Simulation summary

[MS1] NaCl-type PuBi: density of states within about 0.2 eV of the Fermi level = 3.378 states/eV per atom, mean Fermi velocity = 0.846 10⁵ m/s, spin polarisation near the Fermi level = 94.39 %, largest spin moment on one atom = 5.105 μB [measured: ordered moment 0.5 μB (for Pu)]
[r²SCAN+D3(BJ)] trigonal As₃TeS₂ (No. 164): mean electron effective mass = 0.14 electron masses
[PET-OMAD-S (machine-learned potential)] Sc8AsP3Se4 (R-3m): formation energy = -1.70 eV per atom
[HLE16] rhombohedral Sc₃Y₂Ga₂N₇ (No. 160), lattice fixed to that of Sc₃In₂Ga₂N₇: hole mass (harmonic mean over directions) = 0.591 m_e
[DFT-LDA] VAu4 (C2/m), +3% biaxial strain in the (100) plane, other dimensions held: density of states within about 0.4 eV of the Fermi level = 0.819 states/eV per atom, largest spin moment on one atom = 2.252 μB [measured: unstrained VAu4 (I4/m): ordered moment 1 μB (for V, pulsed-field magnetization)]
[r²SCAN] spinel NiIn₂O₄, spin-paired calculation: lattice constant a = 8.906 Å, density = 6.626 g/cm³, mean distance to the nearest neighbour = 2.050 Å
[r²SCAN-L] orthorhombic Cr₃B₄ (No. 71), at a pressure of 8 GPa: density of states within about 0.2 eV of the Fermi level = 0.630 states/eV per atom
[r²SCAN] orthorhombic WInO₄ (No. 65), uniaxially strained by -2% along [010]: volume = 12.0 Å³ per atom
[HSE06+D3] orthorhombic CBr₄ (No. 36) (remark: doubtful): hole mass (harmonic mean over directions) = 2.240 m_e
[AM05] rhombohedral ordered Hg₀.₅Mg₀.₅S (No. 160): elastic constant C13 = 37.42 GPa, elastic constant C33 = 82.54 GPa, elastic constant C44 = 14.22 GPa, Poisson's ratio (Hill average) = 0.362, longitudinal speed of sound in a polycrystal = 3.978 km/s, transverse speed of sound in a polycrystal = 1.851 km/s
[r²SCAN] Ca2Cd3Cu2 (C2/m), +0.8% biaxial strain in the (001) plane: lattice constant a = 10.33 Å, lattice constant b = 4.394 Å, lattice constant c = 7.448 Å, density = 5.892 g/cm³, mean distance to the nearest neighbour = 2.779 Å, shortest distance from Cd to its first shell of neighbours = 2.684 Å
[r²SCAN] orthorhombic Re₃Ru (No. 44), uniaxially strained by -2.4% along [001]: lattice constant a = 2.764 Å, lattice constant b = 8.835 Å, lattice constant c = 4.667 Å, density = 19.22 g/cm³, mean distance to the nearest neighbour = 2.691 Å, shortest distance from Re to its first shell of neighbours = 2.690 Å
[SOGGA] tetragonal LaLu₂Co₂B₂O₃ (No. 139): formation energy = -1.82 eV per atom
[r²SCAN] Fe2NiAl3 (P4/mmm): density of states within about 0.2 eV of the Fermi level = 0.716 states/eV per atom, spin polarisation near the Fermi level = -65.47 %, largest spin moment on one atom = 0.584 μB
[GFN1-xTB (tight binding)] GaAlP2 (P3m1): volume = 21.9 Å³ per atom
[r²SCAN] tetragonal HfAlGa₂ (No. 123): volume = 16.7 Å³ per atom
[rev-vdW-DF2] orthorhombic PbSiC₂ (No. 25), at a pressure of 1.5 GPa: volume = 15.2 Å³ per atom
[BEEF-vdW] Pt2PdSe6 (P-31m), +0.75% shear strain between [11-20] and [1-100]: density of states within about 0.2 eV of the Fermi level = 0.275 states/eV per atom, energy relative to the unstrained cell = 0.171 meV/atom, shear stress = 0.331 GPa
[LAK] YPt5As (P4/mmm): density of states within about 0.2 eV of the Fermi level = 0.273 states/eV per atom
[GGA-PBEsol] TiZrW2C4 (P2/m): elastic Debye temperature = 673.0 K
[GGA-PBEsol] monoclinic Y₂FeC₂ (No. 12): net magnetic moment = 0.12 μB per atom
[HSE] monoclinic ordered AgBS₁.₅Se₀.₅ (No. 5), ordered, space group C2, 46% unlike pairs: lattice constant a = 10.09 Å, lattice constant b = 5.472 Å, lattice constant c = 5.675 Å, density = 5.118 g/cm³, mean distance to the nearest neighbour = 2.106 Å
[MACE-MPA-0 (machine-learned potential)] rhombohedral ordered Cd₀.₈Zn₀.₂O (No. 160): shear modulus (Hill average) = 18.93 GPa, Young's modulus (Hill average) = 53.18 GPa, elastic constant C11 = 120.3 GPa, elastic constant C12 = 72.15 GPa, elastic constant C13 = 75.52 GPa, elastic constant C33 = 162.1 GPa
[MACE-MPA-0 (machine-learned potential)] tetragonal SmPt₂Zn₂ (No. 123): bulk modulus = 104 GPa
[HSE] tetragonal PbZn₄Te₅ (No. 139): theoretical band gap = 0.00 eV
[SCAN0] orthorhombic In₂BiSbO₈ (No. 71): theoretical band gap = 2.21 eV
[rev-vdW-DF2] MgSe2 (P-3m1) (remark: doubtful): density of states within about 0.2 eV of the Fermi level = 0.692 states/eV per atom
[HSE] tetragonal LiIn₅S₄Se₄ (No. 111), uniaxially strained by +1% along [110]: theoretical band gap = 2.10 eV
[TM] tetragonal ordered In₀.₅Al₀.₅Ni (No. 123): density of states within about 0.2 eV of the Fermi level = 0.462 states/eV per atom, mean Fermi velocity = 6.205 10⁵ m/s
[GGA-PBEsol] tetragonal Cu₄S (No. 114): density of states within about 0.4 eV of the Fermi level = 0.231 states/eV per atom, highest zone-centre vibration of the computed cell = 298.1 cm⁻¹
[DFT-LDA] Rh8Cu (I4/mmm) (remark: doubtful: it includes the strain energy of another functional's geometry): formation energy = 0.08 eV per atom
[r²SCAN+rVV10] monoclinic SnSe (No. 11), [100] axis strained by -3%, remaining dimensions unchanged (remark: doubtful: the gap is so narrow that the bands may be inverted): hole mass (harmonic mean over directions) = 0.102 m_e [measured: unstrained SnSe (orthorhombic, Pnma): hole mass 0.15 m_e (density-of-states)]